1. orthorhombic HfCoZnIn (Imm2): PET-OMat-S (machine-learned potential) V/N 16.3 Å^3/atom
2. tetragonal Pd7In (I4/mmm): rev-vdW-DF2 density of states N(E) averaged over approximately E_F ± 0.2 eV 1.280 states/eV per atom
3. trigonal LiBiCl6 (P312): PET-MAD-S 1.6 (machine-learned potential) lowest Γ-point phonon frequency excluding acoustic modes (imaginary reported as negative) 58.21 cm⁻¹
4. rhombohedral AgSCO3F3 (R-3): optPBE-vdW V/N 14.5 Å^3/atom [observed: volume 14.78 Å³/atom (100 K, diffraction)]
5. monoclinic Li2GaScO4 (P2/m): DFT-PBEsol Debye temperature from elastic constants 646.8 K
6. trigonal TaHfMoS6 (P3m1): r2SCAN+D3(BJ) bulk elastic modulus 52 GPa
7. triclinic Ag2GaBSeS3 (P1): hybrid DFT (HSE06) V/N 19.6 Å^3/atom
8. tetragonal AgIn2SbS2 (I-4m2): DFT-PBEsol V/N 27.2 Å^3/atom
9. tetragonal V4NbB4 (I4/m): DFT-PBEsol V/N 10.9 Å^3/atom
10. hexagonal Ba7SrO8 (P-6m2): DFT (r2SCAN) ΔE_f -2.80 eV per atom
11. rhombohedral MgZnSeTe (R3m): DFT (r2SCAN) effective mass of electrons 0.15 mₑ
12. CuAu-ordered CuInS2 (P-4m2), +1% biaxial strain in the (001) plane, other dimensions held: hybrid DFT (HSE06) lowest Γ-point phonon frequency excluding acoustic modes (imaginary reported as negative) 69.49 cm⁻¹